Simulation summary

Crystal	Symmetry	Case	Theory	Remark	Highest zone-center phonon frequency [cm-1]	lab value
cubic Na₃In	No. 225	-	PET-OMat-S (machine-learned potential)	without LO-TO splitting	141	-
orthorhombic FePtPdNi	No. 47	-	PET-OMat-S (machine-learned potential)	without LO-TO splitting	224	-
CdCl2	-	sheet	MACE-MPA-0+D3(BJ) (machine-learned potential)	without LO-TO splitting	212	-
Ge5Si	P3m1	+2% biaxial strain in the (0001) plane	PET-MAD-S 1.6 (machine-learned potential)	without LO-TO splitting	384	-
rhombohedral CdInGaO₄	No. 160	-	SevenNet-l3i5+D3(BJ) (machine-learned potential)	without LO-TO splitting	597	-
orthorhombic ordered W₀.₅Mo₀.₅	No. 67	-	SevenNet-0 (machine-learned potential)	without LO-TO splitting	162	-
orthorhombic NbW	No. 65	pressure: 3 GPa	DFT-PBE	without LO-TO splitting	233	-
trigonal Te	P3121	+2% biaxial strain in the (0001) plane, other dimensions held	PBE+D3+SOC	without LO-TO splitting	136	unstrained Te (P3221): highest zone-centre phonon = 142 cm⁻¹ (Raman)
GaInSb2	P3m1	-	PET-MAD-S 1.6 (machine-learned potential)	without LO-TO splitting	204	-
orthorhombic Ba₂BiNbO₆	No. 25	-	rVV10	without LO-TO splitting	728	-
orthorhombic HfTaNb₂N₄	No. 25	-	PET-OMat-S (machine-learned potential)	without LO-TO splitting	647	-
rhombohedral Ti₂CN	No. 166	-	SevenNet-l3i5 (machine-learned potential)	without LO-TO splitting	652	-
hexagonal Sr	No. 194	-	DFT-PBE	without LO-TO splitting	91	-
Sn2GeSi	R3m	-	PET-OMAD-S (machine-learned potential)	without LO-TO splitting	354	-
rutile-type ZrO₂	-	-0.75% (001) biaxial strain	DFT-PBEsol	without LO-TO splitting	782	unstrained ZrO2 (monoclinic, P21/c): highest zone-centre phonon = 757 cm⁻¹ (highest Raman-active mode, Raman spectroscopy)
Co2Ti2SiGe	P-6m2	-	PET-OMat-S (machine-learned potential)	without LO-TO splitting	402	-